Fe$_{3}$Pt, slab cut parallel to the (111) plane, ~8 Å thick
functional: r²SCAN
magnetization M: 2.3 μ_B/atom

rutile VO2 (P42/mnm)
functional: GGA-PBE
magnetization M: 0.3 μ_B/atom

rhombohedral AgCrS$_{2}$ (R3m, No. 160)
functional: r²SCAN
magnetization M: 0.8 μ_B/atom

tetragonal FeNi$_{2}$Pt (P4/mmm, No. 123)
functional: BLYP
magnetization M: 1.2 μ_B/atom

trigonal Co$_{2}$Fe (P$\bar{3}$m1, No. 164), (11$\bar{2}$0) surface, 6.2 Å thick layer
functional: GGA-PBEsol
magnetization M: 2.1 μ_B/atom

monoclinic AlCo (C2/m, No. 12)
functional: DFT-LDA
magnetization M: 0.2 μ_B/atom

monoclinic CoCu$_{2}$ (C2/m, No. 12), (110) surface, 4.7 Å thick layer
functional: GGA-PBEsol
magnetization M: 0.6 μ_B/atom

rutile-type F$_{2}$V
functional: LDA+U
magnetization M: 1.0 μ_B/atom

trigonal CoCuNi (P3m1, No. 156), (11$\bar{2}$0) surface, 6.2 Å thick layer
functional: GGA-PBEsol
magnetization M: 0.8 μ_B/atom

rhombohedral FeI$_{6}$Ti (R3, No. 146), 2D sheet, N = 2 layers
functional: rVV10
remark: doubtful
magnetization M: 0.5 μ_B/atom

L12 FeNi$_{3}$ (Pm$\bar{3}$m, No. 221), (111) surface, 6.1 Å thick layer
functional: revPBE
magnetization M: 1.3 μ_B/atom

orthorhombic Fe$_{2}$N, (001) surface, 7.1 Å thick layer
functional: GGA-PBEsol
magnetization M: 1.2 μ_B/atom

orthorhombic Co$_{4}$Cu (Immm, No. 71)
functional: DFT-LDA
magnetization M: 1.3 μ_B/atom

AlMn$_{2}$Sb, slab cut parallel to the (100) plane, approximately 10 Å thick, indexed in the ordered unit cell, with Pb on the outermost Sb sites
functional: r²SCAN
magnetization M: 1.6 μ_B/atom

rhombohedral I$_{6}$Na$_{2}$Re (R$\bar{3}$, No. 148), 2D sheet, 1 ML
functional: rev-vdW-DF2
magnetization M: 0.3 μ_B/atom

Rh, slab cut parallel to the (110) plane, approx. thickness 8 Å, Fe instead of the outermost Rh
functional: GGA-PBEsol
magnetization M: 1.2 μ_B/atom

cubic Ag$_{2}$Ru (Fm$\bar{3}$m, No. 225)
functional: GGA-PBEsol
magnetization M: 0.6 μ_B/atom

L12 Ni$_{3}$Pd
functional: r²SCAN
magnetization M: 0.7 μ_B/atom
observed: Ni0.75Pd0.25 (alloy, Fm-3m): saturation moment per atom 0.59 μB

cubic Ni (Fm$\bar{3}$m, No. 225), (001) surface, 5.3 Å thick layer
functional: GGA-PBE
magnetization M: 0.7 μ_B/atom

B1 FeO
functional: revTPSS
magnetization M: 2.0 μ_B/atom

orthorhombic Fe$_{3}$Mn (Cmmm, No. 65), (010) surface, 3.9 Å thick layer
functional: DFT-LDA
remark: doubtful
magnetization M: 1.6 μ_B/atom

trigonal CoFe$_{3}$NiPt (P3m1, No. 156), (11$\bar{2}$0) surface, 7.9 Å thick layer
functional: DFT-LDA
magnetization M: 1.8 μ_B/atom

FeCoPd (I4mm), (100) surface, 4.2 Å film
functional: AM05
magnetization M: 1.7 μ_B/atom

tetragonal Fe$_{2}$PdRu (P4/mmm, No. 123), (110) surface, 8.4 Å thick layer
functional: GGA-PBEsol
remark: not the ground state
magnetization M: 1.8 μ_B/atom